CuCr4VS8 (space group P3m1) was studied in r2SCAN, where its maximum local magnetic moment equals 2.71 μB, its volume magnetization μ_0M equals 0.00 T and its lowest energy among non-FM spin configurations, referenced to FM equals -4.1 meV per magnetic atom. the rubidium manganese copper arsenide RbMnCu3As2 (space group #62) was studied in r2SCAN+rVV10 (remark: the magnetic order is undecided), where its magnetic moment equals 0.00 Bohr magnetons per atom. Co2SiO4 (space group #122) was studied in PBEsol, harmonic, where its softest optical mode frequency at q = 0 in GGA-PBEsol (negative if unstable) equals 80 1/cm, its ω_max(Γ) (PBEsol, no NAC) equals 867 1/cm, its lowest phonon frequency at cell-doubling q-points (PBEsol, negative if imaginary) equals 60 1/cm, its largest imaginary phonon frequency from PBEsol (shown as negative, 0 if none) equals 0 1/cm, its maximum phonon frequency (PBEsol) equals 909 1/cm and its average phonon wavenumber in GGA-PBEsol equals 402 1/cm. Experiment gives Co2SiO4 (Fd-3m) a highest zone-centre phonon of 838 cm⁻¹ (Raman). the potassium barium vanadium sulfide KBa2VS5 (space group #140) was studied in PBE, where its ΔH_f equals -1.52 eV atom⁻¹. LiCuNbBr7 (space group C2) was studied in r2SCAN+rVV10, where its cell volume per atom equals 27.0 Å^3/atom. CsAlTeS (space group #5) was studied in HSEsol, where its calculated direct band gap equals 3.53 eV, its crystal density equals 3.65 g cm⁻³ and its ΔE vs. competing phases equals 24 meV/atom. Within r2SCAN0, KAlSi3O8 (space group P-1) is found to have a magnetic moment of 0.00 Bohr magnetons per atom. the zirconium copper phosphide ZrCu2P2 (space group #164) was studied in r2SCAN+rVV10, where its crystal density equals 6.10 g cm⁻³, its ΔE vs. competing phases equals -79 meV/atom, its cohesive energy (E_coh) equals 5.05 eV atom⁻¹ and its N(E_F) equals 0.12 per eV per atom.